First-principles data

Crystal & Symmetry & Method & Remark & Result & experiment \\
\hline
orthorhombic Cu₂SiSeS₂ & Imm2 & r2SCAN & - & lattice thermal conductivity along the a axis at 300 K from the Boltzmann transport equation with r2SCAN 6.17 W/m-K; b-axis κl at T = 300 K obtained by solving the BTE with the r²SCAN functional 4.52 W/m-K; phonon thermal conductivity along the c axis at 300 K from r2SCAN Boltzmann transport calculations 4.13 W/m-K; MFP below which phonons contribute 50% of κ_lat at 300 K (r²SCAN, BTE) 143.4 nm; Tr(κL)/3 of the isotopically pure material at 300 K (BTE, r2SCAN functional) 4.99 W/m-K; four-phonon contribution to the total scattering rate of heat-carrying phonons at 300 K (r2SCAN) 14.1 % & - \\
tetragonal AgZn₂GaSe₄ & I4̄2m & r2SCAN & - & lattice thermal conductivity along the a axis at 300 K from the Boltzmann transport equation with r2SCAN 3.00 W/m-K; b-axis κl at T = 300 K obtained by solving the BTE with the r²SCAN functional 3.00 W/m-K; phonon thermal conductivity along the c axis at 300 K from r2SCAN Boltzmann transport calculations 2.80 W/m-K; MFP below which phonons contribute 50% of κ_lat at 300 K (r²SCAN, BTE) 51.8 nm; Tr(κL)/3 of the isotopically pure material at 300 K (BTE, r2SCAN functional) 2.96 W/m-K; Γ_4ph/Γ_total of heat-carrying phonons at 300 K (r2SCAN, BTE) 22.9 % & - \\
tetragonal HgZnS₂ & P4̄m2 & r²SCAN+rVV10 & - & lattice thermal conductivity along the a axis at 300 K from the Boltzmann transport equation with r2SCAN 2.72 W/m-K; b-axis κl at T = 300 K obtained by solving the BTE with the r²SCAN functional 2.72 W/m-K; phonon thermal conductivity along the c axis at 300 K from r2SCAN Boltzmann transport calculations 1.04 W/m-K; MFP below which phonons contribute 50% of κ_lat at 300 K (r²SCAN, BTE) 9.7 nm; Tr(κL)/3 of the isotopically pure material at 300 K (BTE, r2SCAN functional) 2.20 W/m-K; Γ_4ph/Γ_total of heat-carrying phonons at 300 K (r2SCAN, BTE) 34.0 % & - \\
zinc gallium oxide spinel & - & r2SCAN & - & lattice thermal conductivity along the a axis at 300 K from the Boltzmann transport equation with r2SCAN 23.79 W/m-K; b-axis κl at T = 300 K obtained by solving the BTE with the r²SCAN functional 23.79 W/m-K; phonon thermal conductivity along the c axis at 300 K from r2SCAN Boltzmann transport calculations 23.79 W/m-K; MFP below which phonons contribute 50% of κ_lat at 300 K (r²SCAN, BTE) 182.9 nm; Tr(κL)/3 of the isotopically pure material at 300 K (BTE, r2SCAN functional) 24.17 W/m-K; Γ_4ph/Γ_total of heat-carrying phonons at 300 K (r2SCAN, BTE) 4.2 % & thermal conductivity 22.9 W/(m K) (single crystal, 295 K, 2-omega method) \\
monoclinic Ca₂P₂Se₆ & P2₁/c & r2SCAN & - & lattice thermal conductivity along the a axis at 300 K from the Boltzmann transport equation with r2SCAN 0.96 W/m-K; b-axis κl at T = 300 K obtained by solving the BTE with the r²SCAN functional 0.99 W/m-K; phonon thermal conductivity along the c axis at 300 K from r2SCAN Boltzmann transport calculations 0.90 W/m-K; MFP below which phonons contribute 50% of κ_lat at 300 K (r²SCAN, BTE) 18.8 nm; Tr(κL)/3 of the isotopically pure material at 300 K (BTE, r2SCAN functional) 0.92 W/m-K; Γ_4ph/Γ_total of heat-carrying phonons at 300 K (r2SCAN, BTE) 13.3 % & - \\
monoclinic Ba₂Mg₂Sb₃ & C2/m & r²SCAN+rVV10 & - & lattice thermal conductivity along the a axis at 300 K from the Boltzmann transport equation with r2SCAN 2.15 W/m-K; b-axis κl at T = 300 K obtained by solving the BTE with the r²SCAN functional 2.90 W/m-K; phonon thermal conductivity along the c axis at 300 K from r2SCAN Boltzmann transport calculations 2.29 W/m-K; MFP below which phonons contribute 50% of κ_lat at 300 K (r²SCAN, BTE) 27.9 nm; Tr(κL)/3 of the isotopically pure material at 300 K (BTE, r2SCAN functional) 2.42 W/m-K; Γ_4ph/Γ_total of heat-carrying phonons at 300 K (r2SCAN, BTE) 9.0 % & - \\
pyrite-type magnesium ditelluride & Pa3̄ & r2SCAN & - & lattice thermal conductivity along the a axis at 300 K from the Boltzmann transport equation with r2SCAN 4.01 W/m-K; b-axis κl at T = 300 K obtained by solving the BTE with the r²SCAN functional 4.01 W/m-K; phonon thermal conductivity along the c axis at 300 K from r2SCAN Boltzmann transport calculations 4.01 W/m-K; MFP below which phonons contribute 50% of κ_lat at 300 K (r²SCAN, BTE) 30.2 nm; Tr(κL)/3 of the isotopically pure material at 300 K (BTE, r2SCAN functional) 4.45 W/m-K; Γ_4ph/Γ_total of heat-carrying phonons at 300 K (r2SCAN, BTE) 22.0 % & - \\
SrZnSnSe4 & Ama2 & r2SCAN & - & lattice thermal conductivity along the a axis at 300 K from the Boltzmann transport equation with r2SCAN 1.14 W/m-K; b-axis κl at T = 300 K obtained by solving the BTE with the r²SCAN functional 1.40 W/m-K; phonon thermal conductivity along the c axis at 300 K from r2SCAN Boltzmann transport calculations 1.78 W/m-K; MFP below which phonons contribute 50% of κ_lat at 300 K (r²SCAN, BTE) 27.8 nm; Tr(κL)/3 of the isotopically pure material at 300 K (BTE, r2SCAN functional) 1.45 W/m-K; Γ_4ph/Γ_total of heat-carrying phonons at 300 K (r2SCAN, BTE) 6.4 % & - \\
rhombohedral Mg₃In₂Se₆ & R3 & r2SCAN & - & lattice thermal conductivity along the a axis at 300 K from the Boltzmann transport equation with r2SCAN 3.61 W/m-K; b-axis κl at T = 300 K obtained by solving the BTE with the r²SCAN functional 3.61 W/m-K; phonon thermal conductivity along the c axis at 300 K from r2SCAN Boltzmann transport calculations 4.20 W/m-K; MFP below which phonons contribute 50% of κ_lat at 300 K (r²SCAN, BTE) 89.3 nm; Tr(κL)/3 of the isotopically pure material at 300 K (BTE, r2SCAN functional) 3.86 W/m-K; Γ_4ph/Γ_total of heat-carrying phonons at 300 K (r2SCAN, BTE) 9.8 % & - \\
triclinic dysprosium orthotantalate & P1̄ & r2SCAN & - & lattice thermal conductivity along the a axis at 300 K from the Boltzmann transport equation with r2SCAN 3.82 W/m-K; b-axis κl at T = 300 K obtained by solving the BTE with the r²SCAN functional 4.21 W/m-K; phonon thermal conductivity along the c axis at 300 K from r2SCAN Boltzmann transport calculations 2.36 W/m-K; MFP below which phonons contribute 50% of κ_lat at 300 K (r²SCAN, BTE) 14.8 nm; Tr(κL)/3 of the isotopically pure material at 300 K (BTE, r2SCAN functional) 3.49 W/m-K; Γ_4ph/Γ_total of heat-carrying phonons at 300 K (r2SCAN, BTE) 9.1 % & - \\
tetragonal SrRuO₄ & I4₁/a & r2SCAN & without scattering by spins & lattice thermal conductivity along the a axis at 300 K from the Boltzmann transport equation with r2SCAN 1.89 W/m-K; b-axis κl at T = 300 K obtained by solving the BTE with the r²SCAN functional 1.89 W/m-K; phonon thermal conductivity along the c axis at 300 K from r2SCAN Boltzmann transport calculations 1.64 W/m-K; Tr(κL)/3 of the isotopically pure material at 300 K (BTE, r2SCAN functional) 1.81 W/m-K; maximum directional lattice thermal conductivity at 300 K from the Boltzmann transport equation with r2SCAN 1.89 W/m-K & - \\
tetragonal magnesium germanium diphosphide & I4̄2d & r²SCAN+rVV10 & - & lattice thermal conductivity along the a axis at 300 K from the Boltzmann transport equation with r2SCAN 21.71 W/m-K; b-axis κl at T = 300 K obtained by solving the BTE with the r²SCAN functional 21.71 W/m-K; phonon thermal conductivity along the c axis at 300 K from r2SCAN Boltzmann transport calculations 24.87 W/m-K; MFP below which phonons contribute 50% of κ_lat at 300 K (r²SCAN, BTE) 187.7 nm; Tr(κL)/3 of the isotopically pure material at 300 K (BTE, r2SCAN functional) 23.96 W/m-K; Γ_4ph/Γ_total of heat-carrying phonons at 300 K (r2SCAN, BTE) 6.7 % & - \\
tetragonal Be₂TeS & I4̄2d & r2SCAN & - & lattice thermal conductivity along the a axis at 300 K from the Boltzmann transport equation with r2SCAN 30.82 W/m-K; b-axis κl at T = 300 K obtained by solving the BTE with the r²SCAN functional 30.82 W/m-K; phonon thermal conductivity along the c axis at 300 K from r2SCAN Boltzmann transport calculations 34.63 W/m-K; MFP below which phonons contribute 50% of κ_lat at 300 K (r²SCAN, BTE) 361.3 nm; Tr(κL)/3 of the isotopically pure material at 300 K (BTE, r2SCAN functional) 37.02 W/m-K; Γ_4ph/Γ_total of heat-carrying phonons at 300 K (r2SCAN, BTE) 3.3 % & - \\
cadmium tin diphosphide chalcopyrite & - & r²SCAN+rVV10 & - & lattice thermal conductivity along the a axis at 300 K from the Boltzmann transport equation with r2SCAN 16.57 W/m-K; b-axis κl at T = 300 K obtained by solving the BTE with the r²SCAN functional 16.57 W/m-K; phonon thermal conductivity along the c axis at 300 K from r2SCAN Boltzmann transport calculations 16.92 W/m-K; MFP below which phonons contribute 50% of κ_lat at 300 K (r²SCAN, BTE) 312.0 nm; Tr(κL)/3 of the isotopically pure material at 300 K (BTE, r2SCAN functional) 17.44 W/m-K; four-phonon contribution to the total scattering rate of heat-carrying phonons at 300 K (dispersion-corrected r2SCAN) 18.8 % & thermal conductivity 14 W/(m K) (chalcopyrite, 300 K) \\
beta-yttrium trifluoride & - & r2SCAN & - & lattice thermal conductivity along the a axis at 300 K from the Boltzmann transport equation with r2SCAN 4.99 W/m-K; b-axis κl at T = 300 K obtained by solving the BTE with the r²SCAN functional 4.96 W/m-K; phonon thermal conductivity along the c axis at 300 K from r2SCAN Boltzmann transport calculations 3.18 W/m-K; MFP below which phonons contribute 50% of κ_lat at 300 K (r²SCAN, BTE) 11.5 nm; Tr(κL)/3 of the isotopically pure material at 300 K (BTE, r2SCAN functional) 4.38 W/m-K; four-phonon contribution to the total scattering rate of heat-carrying phonons at 300 K (r2SCAN) 6.45 % & - \\
Be2C & Fm-3m & r2SCAN & - & lattice thermal conductivity along the a axis at 300 K from the Boltzmann transport equation with r2SCAN 108.89 W/m-K; b-axis κl at T = 300 K obtained by solving the BTE with the r²SCAN functional 108.89 W/m-K; phonon thermal conductivity along the c axis at 300 K from r2SCAN Boltzmann transport calculations 108.89 W/m-K; MFP below which phonons contribute 50% of κ_lat at 300 K (r²SCAN, BTE) 62.9 nm; Tr(κL)/3 of the isotopically pure material at 300 K (BTE, r2SCAN functional) 109.97 W/m-K; Γ_4ph/Γ_total of heat-carrying phonons at 300 K (r2SCAN, BTE) 8.1 % & thermal conductivity 21 W/(m K) (cubic, 293 K), thermal conductivity 0.209 W/(cm K) (298 to 898 K) \\
tetragonal MgZnSn₂Sb₄ & I4̄ & r²SCAN+rVV10 & - & lattice thermal conductivity along the a axis at 300 K from the Boltzmann transport equation with r2SCAN 8.20 W/m-K; b-axis κl at T = 300 K obtained by solving the BTE with the r²SCAN functional 8.20 W/m-K; phonon thermal conductivity along the c axis at 300 K from r2SCAN Boltzmann transport calculations 7.99 W/m-K; MFP below which phonons contribute 50% of κ_lat at 300 K (r²SCAN, BTE) 226.7 nm; Tr(κL)/3 of the isotopically pure material at 300 K (BTE, r2SCAN functional) 8.27 W/m-K; Γ_4ph/Γ_total of heat-carrying phonons at 300 K (r2SCAN, BTE) 19.1 % & - \\
Mg5SeS4 & I4/mmm & r2SCAN & - & lattice thermal conductivity along the a axis at 300 K from the Boltzmann transport equation with r2SCAN 8.48 W/m-K; b-axis κl at T = 300 K obtained by solving the BTE with the r²SCAN functional 8.48 W/m-K; phonon thermal conductivity along the c axis at 300 K from r2SCAN Boltzmann transport calculations 5.80 W/m-K; MFP below which phonons contribute 50% of κ_lat at 300 K (r²SCAN, BTE) 35.7 nm; Tr(κL)/3 of the isotopically pure material at 300 K (BTE, r2SCAN functional) 7.76 W/m-K; Γ_4ph/Γ_total of heat-carrying phonons at 300 K (r2SCAN, BTE) 14.0 % & - \\
rhombohedral Bi₂TeS₂ & R3m & r²SCAN+rVV10 & - & lattice thermal conductivity along the a axis at 300 K from the Boltzmann transport equation with r2SCAN 2.12 W/m-K; b-axis κl at T = 300 K obtained by solving the BTE with the r²SCAN functional 2.12 W/m-K; phonon thermal conductivity along the c axis at 300 K from r2SCAN Boltzmann transport calculations 0.83 W/m-K; MFP below which phonons contribute 50% of κ_lat at 300 K (r²SCAN, BTE) 41.3 nm; Tr(κL)/3 of the isotopically pure material at 300 K (BTE, r2SCAN functional) 1.70 W/m-K; Γ_4ph/Γ_total of heat-carrying phonons at 300 K (r2SCAN, BTE) 8.3 % & - \\
TiSn9O20 & C2/m & r2SCAN & - & lattice thermal conductivity along the a axis at 300 K from the Boltzmann transport equation with r2SCAN 26.06 W/m-K; b-axis κl at T = 300 K obtained by solving the BTE with the r²SCAN functional 23.43 W/m-K; phonon thermal conductivity along the c axis at 300 K from r2SCAN Boltzmann transport calculations 21.70 W/m-K; MFP below which phonons contribute 50% of κ_lat at 300 K (r²SCAN, BTE) 72.6 nm; Tr(κL)/3 of the isotopically pure material at 300 K (BTE, r2SCAN functional) 24.53 W/m-K; Γ_4ph/Γ_total of heat-carrying phonons at 300 K (r2SCAN, BTE) 3.5 % & - \\
orthorhombic Mg₂WO₅ & Cmcm & r2SCAN & - & lattice thermal conductivity along the a axis at 300 K from the Boltzmann transport equation with r2SCAN 5.19 W/m-K; b-axis κl at T = 300 K obtained by solving the BTE with the r²SCAN functional 2.31 W/m-K; phonon thermal conductivity along the c axis at 300 K from r2SCAN Boltzmann transport calculations 2.67 W/m-K; MFP below which phonons contribute 50% of κ_lat at 300 K (r²SCAN, BTE) 8.4 nm; Tr(κL)/3 of the isotopically pure material at 300 K (BTE, r2SCAN functional) 3.40 W/m-K; Γ_4ph/Γ_total of heat-carrying phonons at 300 K (r2SCAN, BTE) 18.2 % & - \\
rhombohedral KLaSe₂ & R3̄m & r2SCAN & - & lattice thermal conductivity along the a axis at 300 K from the Boltzmann transport equation with r2SCAN 5.17 W/m-K; b-axis κl at T = 300 K obtained by solving the BTE with the r²SCAN functional 5.17 W/m-K; phonon thermal conductivity along the c axis at 300 K from r2SCAN Boltzmann transport calculations 1.68 W/m-K; MFP below which phonons contribute 50% of κ_lat at 300 K (r²SCAN, BTE) 23.9 nm; Tr(κL)/3 of the isotopically pure material at 300 K (BTE, r2SCAN functional) 4.09 W/m-K; Γ_4ph/Γ_total of heat-carrying phonons at 300 K (r2SCAN, BTE) 13.8 % & - \\
Sc2OSe2 & C2/m & r2SCAN & - & lattice thermal conductivity along the a axis at 300 K from the Boltzmann transport equation with r2SCAN 5.95 W/m-K; b-axis κl at T = 300 K obtained by solving the BTE with the r²SCAN functional 10.74 W/m-K; phonon thermal conductivity along the c axis at 300 K from r2SCAN Boltzmann transport calculations 4.29 W/m-K; MFP below which phonons contribute 50% of κ_lat at 300 K (r²SCAN, BTE) 34.9 nm; Tr(κL)/3 of the isotopically pure material at 300 K (BTE, r2SCAN functional) 7.29 W/m-K; Γ_4ph/Γ_total of heat-carrying phonons at 300 K (r2SCAN, BTE) 7.4 % & - \\
orthorhombic Ba₂CdAs₂ & Cmc2₁ & r²SCAN+rVV10 & - & lattice thermal conductivity along the a axis at 300 K from the Boltzmann transport equation with r2SCAN 2.12 W/m-K; b-axis κl at T = 300 K obtained by solving the BTE with the r²SCAN functional 1.03 W/m-K; phonon thermal conductivity along the c axis at 300 K from r2SCAN Boltzmann transport calculations 1.49 W/m-K; MFP below which phonons contribute 50% of κ_lat at 300 K (r²SCAN, BTE) 31.9 nm; Tr(κL)/3 of the isotopically pure material at 300 K (BTE, r2SCAN functional) 1.55 W/m-K; Γ_4ph/Γ_total of heat-carrying phonons at 300 K (r2SCAN, BTE) 5.0 % & - \\
tetragonal Ga₂SbAs & I4̄2d & r²SCAN+rVV10 & - & lattice thermal conductivity along the a axis at 300 K from the Boltzmann transport equation with r2SCAN 22.80 W/m-K; b-axis κl at T = 300 K obtained by solving the BTE with the r²SCAN functional 22.80 W/m-K; phonon thermal conductivity along the c axis at 300 K from r2SCAN Boltzmann transport calculations 20.05 W/m-K; MFP below which phonons contribute 50% of κ_lat at 300 K (r²SCAN, BTE) 193.8 nm; Tr(κL)/3 of the isotopically pure material at 300 K (BTE, r2SCAN functional) 22.26 W/m-K; Γ_4ph/Γ_total of heat-carrying phonons at 300 K (r2SCAN, BTE) 10.0 % & - \\
kesterite Cu2ZnSiS4 & I-4 & r²SCAN+rVV10 & - & lattice thermal conductivity along the a axis at 300 K from the Boltzmann transport equation with r2SCAN 6.99 W/m-K; b-axis κl at T = 300 K obtained by solving the BTE with the r²SCAN functional 6.99 W/m-K; phonon thermal conductivity along the c axis at 300 K from r2SCAN Boltzmann transport calculations 7.05 W/m-K; MFP below which phonons contribute 50% of κ_lat at 300 K (r²SCAN, BTE) 167.7 nm; Tr(κL)/3 of the isotopically pure material at 300 K (BTE, r2SCAN functional) 7.07 W/m-K; Γ_4ph/Γ_total of heat-carrying phonons at 300 K (r2SCAN, BTE) 12.2 % & - \\
monoclinic Cu₂ZnSiTe₂Se₂ & C2 & r2SCAN & - & lattice thermal conductivity along the a axis at 300 K from the Boltzmann transport equation with r2SCAN 5.55 W/m-K; b-axis κl at T = 300 K obtained by solving the BTE with the r²SCAN functional 5.98 W/m-K; phonon thermal conductivity along the c axis at 300 K from r2SCAN Boltzmann transport calculations 6.04 W/m-K; MFP below which phonons contribute 50% of κ_lat at 300 K (r²SCAN, BTE) 126.6 nm; Tr(κL)/3 of the isotopically pure material at 300 K (BTE, r2SCAN functional) 5.83 W/m-K; four-phonon contribution to the total scattering rate of heat-carrying phonons at 300 K (r2SCAN) 12.6 % & - \\
orthorhombic Cd₄TeSe₃ & Pmm2 & r²SCAN+rVV10 & - & lattice thermal conductivity along the a axis at 300 K from the Boltzmann transport equation with r2SCAN 3.89 W/m-K; b-axis κl at T = 300 K obtained by solving the BTE with the r²SCAN functional 3.48 W/m-K; phonon thermal conductivity along the c axis at 300 K from r2SCAN Boltzmann transport calculations 3.91 W/m-K; MFP below which phonons contribute 50% of κ_lat at 300 K (r²SCAN, BTE) 99.0 nm; Tr(κL)/3 of the isotopically pure material at 300 K (BTE, r2SCAN functional) 3.80 W/m-K; Γ_4ph/Γ_total of heat-carrying phonons at 300 K (r2SCAN, BTE) 31.0 % & - \\
tetragonal CsCd₄As₃ & P4/mmm & r2SCAN & - & lattice thermal conductivity along the a axis at 300 K from the Boltzmann transport equation with r2SCAN 1.21 W/m-K; b-axis κl at T = 300 K obtained by solving the BTE with the r²SCAN functional 1.21 W/m-K; phonon thermal conductivity along the c axis at 300 K from r2SCAN Boltzmann transport calculations 0.41 W/m-K; MFP below which phonons contribute 50% of κ_lat at 300 K (r²SCAN, BTE) 10.6 nm; Tr(κL)/3 of the isotopically pure material at 300 K (BTE, r2SCAN functional) 0.94 W/m-K; Γ_4ph/Γ_total of heat-carrying phonons at 300 K (r2SCAN, BTE) 19.3 % & - \\
monoclinic Cu₃TaTeSe₂S & Cm & r²SCAN+rVV10 & - & lattice thermal conductivity along the a axis at 300 K from the Boltzmann transport equation with r2SCAN 5.05 W/m-K; b-axis κl at T = 300 K obtained by solving the BTE with the r²SCAN functional 5.17 W/m-K; phonon thermal conductivity along the c axis at 300 K from r2SCAN Boltzmann transport calculations 5.10 W/m-K; MFP below which phonons contribute 50% of κ_lat at 300 K (r²SCAN, BTE) 104.9 nm; Tr(κL)/3 of the isotopically pure material at 300 K (BTE, r2SCAN functional) 5.17 W/m-K; Γ_4ph/Γ_total of heat-carrying phonons at 300 K (r2SCAN, BTE) 8.2 % & - \\
monoclinic ZnBe₂Te₃ & Cc & r2SCAN & - & lattice thermal conductivity along the a axis at 300 K from the Boltzmann transport equation with r2SCAN 18.09 W/m-K; b-axis κl at T = 300 K obtained by solving the BTE with the r²SCAN functional 16.04 W/m-K; phonon thermal conductivity along the c axis at 300 K from r2SCAN Boltzmann transport calculations 17.87 W/m-K; MFP below which phonons contribute 50% of κ_lat at 300 K (r²SCAN, BTE) 212.8 nm; Tr(κL)/3 of the isotopically pure material at 300 K (BTE, r2SCAN functional) 18.83 W/m-K; Γ_4ph/Γ_total of heat-carrying phonons at 300 K (r2SCAN, BTE) 7.0 % & - \\
B1 indium(III) nitride & - & r2SCAN & - & lattice thermal conductivity along the a axis at 300 K from the Boltzmann transport equation with r2SCAN 14.48 W/m-K; b-axis κl at T = 300 K obtained by solving the BTE with the r²SCAN functional 14.48 W/m-K; phonon thermal conductivity along the c axis at 300 K from r2SCAN Boltzmann transport calculations 14.48 W/m-K; MFP below which phonons contribute 50% of κ_lat at 300 K (r²SCAN, BTE) 55.8 nm; Tr(κL)/3 of the isotopically pure material at 300 K (BTE, r2SCAN functional) 14.50 W/m-K; Γ_4ph/Γ_total of heat-carrying phonons at 300 K (r2SCAN, BTE) 9.6 % & InN (P63mc): thermal conductivity 120 W/(m K) (295 K) \\